Compound	Space group	System	Theory	Remark	Result	lab value
TiBiAl2O6	R3	-	CHGNet 0.3.0 (machine-learned potential)	without LO-TO splitting	maximum zone-center phonon frequency (no LO-TO splitting) 613 cm-1	-
antifluorite Na2Se	-	+1% uniaxial strain parallel to [001]	DFT-PBEsol	-	mean atomic volume 26 Å³ per atom	unstrained Na2Se (Fm-3m): volume = 26.31 Å³/atom (diffraction)
Mg2Cd3O5	Imm2	-	DFT-r2SCAN	-	effective mass of electrons 0.23 mₑ	-
Heusler MnFe2Al	-	-	DFT-PBEsol	doubtful	density of electronic states g(E) within roughly 0.2 eV on either side of the Fermi level 0.441 states/eV per atom; spin polarisation near the Fermi level 82.52 %	-
GeSi2N4	Pm	at 15 GPa	DFT-PBEsol	-	lattice parameter a 7.567 Å; lattice parameter b 2.925 Å; c-axis length 7.662 Å; ρ 4.165 g/cm^3; mean NN distance 1.730 Å; d_min(N–first shell) 1.702 Å	-
B3NP2	P3m1	-	GFN1-xTB (tight binding)	without LO-TO splitting	maximum zone-center phonon frequency (no LO-TO splitting) 970 cm-1	-
ilmenite-type MgSnO3	R-3	at 5 GPa	PBE+D3(BJ)	-	mean atomic volume 11 Å³ per atom	-
SiGe	Cm	+1.2% uniaxial strain along [010]	DFT-PBEsol	-	effective mass of electrons 0.27 mₑ	-
MgZnPI	P3m1	-	PBE+D3	-	mean atomic volume 28 Å³ per atom	-
Sc3GaO6	R3	under biaxial strain of +3% in the (11-20) plane, other dimensions fixed	vdW-DF	-	theoretical E_g (direct) 4.158 eV	-
Ga6SeS5	Cm	+3% biaxial strain in the (100) plane, other dimensions held	SevenNet-l3i5+D3(BJ) (machine-learned potential)	-	E_strain 11.26 meV/atom; average in-plane stress (tensile positive) 2.511 GPa	-
PtNi4	R-3m	(0001)-plane biaxial strain: -1%	DFT-PBE	-	density of electronic states g(E) within roughly 0.2 eV on either side of the Fermi level 1.648 states/eV per atom; spin polarisation near the Fermi level -77.91 %; largest atomic spin magnetic moment 0.721 μ_B; average in-plane stress (tensile positive) -4.372 GPa	-